Computed values

Compound, Symmetry, System, Theory, Remark, Calculated band gap [eV], measured
rhombohedral Ga₄SSeTe₄, "R3m, No. 160", -, HSE06, -, 0.0, -
tetragonal BeLiNaGeSe₄, "I4̄, No. 82", -1% uniaxial strain parallel to [001], r2SCAN, -, 2.4, -
MgAu5P, P4/mmm, -, HSE06, -, 0.0, -
hexagonal MnGe, "P6/mmm, No. 191", FM, HSE12s, -, 0.0, "MnGe (P213): band gap = 0 eV (a metal, no gap)"
GdMnRuSi2, I-4m2, -, PBEsol+DMFT, 4f levels left out, 0.0, -
ZnS2C2Te6F6, R-3, -, rev-vdW-DF2, -, 0.0, -
rhombohedral TiNBr, "R3̄m, No. 166", -, HSE06+D3(BJ), -, 1.4, -
MnCoCu2Te4, P-42m, -, r2SCAN, -, 0.0, -
rhombohedral ZrAl₂BaO₆, "R32, No. 155", 12 GPa, PBEsol, -, 3.1, -
cubic ZnSr₃O₄, "Pm3̄m, No. 221", -, LDA (VWN), -, 0.0, -
tetragonal Hf₂Ba₃S₇, "I4/mmm, No. 139", [110]–[001] shear strain: +3.6%, r2SCAN, -, 1.0, -
cubic Cr, "Im3̄m, No. 229", [001]–[110] shear strain: +6.75%, PBEsol, -, 0.0, "unstrained Cr (Im-3m): band gap = 0 eV (a metal, no gap)"
triclinic AlInLi₂SSe₃, "P1, No. 1", -, HSE06, -, 3.4, -
AlMn₂B₂ MAB phase, "Cmmm, No. 65", +1.2% (100) biaxial strain, HSE06, -, 0.0, "unstrained AlMn2B2 (Cmmm): band gap = 0 eV (metallic, no gap)"
monoclinic Al₅Cu₄Rh, "C2/m, No. 12", +1.5% (010) biaxial strain, HSE06, -, 0.0, -
MgIrLi2, P4/mmm, -, HSE03, -, 0.0, -
triclinic IBr₃, "P1̄, No. 2", 4 GPa, HSE06+D3, -, 1.8, -
tetragonal Hf₃Ge₂, "P4/mbm, No. 127", [001]–[110] shear strain: +4.5%, HSE03+SOC, -, 0.0, "unstrained Hf3Ge2 (P4/mbm): band gap = 0 eV (metallic, no gap)"
tetragonal TiZr₃Pb₄O₁₂, "P4/mmm, No. 123", 2 GPa, HSE06, -, 3.0, -
rhombohedral Ag₂KPCl₆, "R3, No. 146", -, PBEsol, -, 2.7, -
In3BAs4, R-3m, at 6 GPa, HSE06, -, 0.0, -
cubic Cu₄HF₃, "Pm3̄m, No. 221", -, HSE06, -, 1.5, -
orthorhombic Mg₂PbSe₂Te, "Immm, No. 71", -, PBEsol, -, 0.4, -
orthorhombic CrPdO₄, "Cmmm, No. 65", parallel spin configuration, rMS-RPBEl, -, 0.0, -
tetragonal WNb₃Ta₄, "P4/mmm, No. 123", +1.6% uniaxial strain parallel to [100], LDA, -, 0.0, -
B2 IrAl, Pm-3m, +1.5% uniaxial strain along [001], MS2, -, 0.0, -
Hf2Nb2B3, C2/m, -, optPBE-vdW, -, 0.0, -
cubic MoSnCu₆S₈, "F4̄3m, No. 216", [110]–[001] shear strain: +5.4%, r2SCAN, -, 0.7, -
IrNiCu2, C2/m, -, HSE12s+SOC, -, 0.0, -
monoclinic BaSeP₂O₈, "C2/m, No. 12", -, r2SCAN, -, 3.4, -
trigonal BiCo₂O₆, "P3̄1m, No. 162", -, LDA, -, 0.0, -
tetragonal CdRb₂GeSe₄, "I4̄, No. 82", [100]–[001] shear strain: +4.5%, r2SCAN0, -, 3.4, -